Simulation summary

In the lab, SrF2 (Fm-3m) shows a highest zone-centre phonon of 383 cm⁻¹ (fluorite, 300 K).
Q: What does rVV10 give for cubic SrF₂ (space group Fm-3m) (remark: without LO-TO splitting)?
A: The highest phonon wavenumber at q = 0 (without LO–TO splitting) is 286 cm-1.

Task: estimate the B3LYP result for Nb4AlC3 (space group P63/mmc).
Answer: elastic constant C33 339 GPa, elastic constant C44 160 GPa and elastic constant C66 159 GPa

Experiment gives HoB2 (P6/mmm) a = 3.279, c = 3.811 Å (AlB2 type, X-ray powder diffraction).
Task: estimate the DFT (PBEsol) result for AlB2-type HoB₂.
Answer: lattice parameter a 3.257 angstrom and c lattice constant 3.796 angstrom

In experiments on O4 Se1 Tl2 (Pnma), a = 7.939, b = 6.084, c = 10.965 Å (diffraction, on the paper's own axes).
Q: What does B3LYP give for O4 Se1 Tl2 (space group Pnma) (remark: it relaxed far from the starting structure)?
A: The lattice parameter a is 8.371 angstrom, the lattice constant b is 6.037 angstrom and the c lattice constant is 11.874 angstrom.

Q: What does revTPSS give for O12 Rb2 Se4 Zn3 (space group P2₁/c)?
A: The lattice parameter a is 14.158 angstrom, the lattice constant b is 7.344 angstrom, the c lattice constant is 15.082 angstrom and the lattice angle β is 95.47 °.

As measured, TaFe2 (P63/mmc) has a formation enthalpy of -57.8 kJ/mol, or -0.2 eV/atom.
Task: estimate the LAK result for C14 Laves phase TaFe₂.
Answer: enthalpy of formation -0.01 eV per atom

Q: What does PBE0 give for chalcopyrite CuGaS2 (space group I-42d)?
A: The enthalpy of formation is -0.75 eV per atom.

Experimentally, Mo (Im-3m) has a C44 of 109.2 GPa (bcc, 298 K).
Q: What does revTPSS give for body-centered cubic Mo?
A: The elastic constant C33 is 499 GPa, the elastic constant C44 is 114 GPa and the elastic constant C66 is 114 GPa.